DFT results

compound	space group	system	functional	remark	result	experimental value
Sr2AuZn4Al3	P-4m2	neutral Al vacancy (4-fold site), 40-atom cell	r2SCAN+SOC	-	density of states within about 0.4 eV of the Fermi energy 0.421 states/eV per atom	-
tetragonal SrNiSn2Ge	No. 107	neutral Ni-on-Ge antisite defect (NiGe), 25 atoms per supercell	DFT-r2SCAN	-	mean radial shift ⟨Δr⟩ of the defect's first neighbours (negative if inward) -0.080 Å; maximum displacement of a host atom from its unrelaxed position 0.080 Å	-
Ca2Pd2Bi	-	(100) slab, film thickness ~8 Å, plane indexed on the ordered lattice	MS1	-	calculated energy gap 0.0 eV	-
tetragonal MoRu4Al3	No. 139	neutral Ru-on-Mo antisite defect (RuMo), 32 atoms per supercell	v2-sregTM	-	density of states within about 0.4 eV of the Fermi energy 0.569 states/eV per atom	-
α-cobalt	No. 194	-	r2SCAN+rVV10	-	density of states within about 0.4 eV of the Fermi energy 0.818 states/eV per atom; spin polarisation in the vicinity of the Fermi level -66.94 %; largest local magnetic moment (spin contribution) 1.792 μB	ordered moment = 1.71 μB (powder, for Co)
trigonal Y2RhGa6	No. 147	neutral Y vacancy defect (VY), 27 atoms per supercell	optB88-vdW	-	density of states within about 0.4 eV of the Fermi energy 0.508 states/eV per atom	-
tetragonal Sc5Co4Ga	No. 123	-	DFT-PBEsol	-	lowest zone-center optical phonon frequency (negative if imaginary) 62.75 cm⁻¹	-
tetragonal CrIr4	No. 87	-	MACE-MPA-0 (machine-learned potential)	without LO-TO splitting	ω_max(Γ) 200 cm⁻¹	-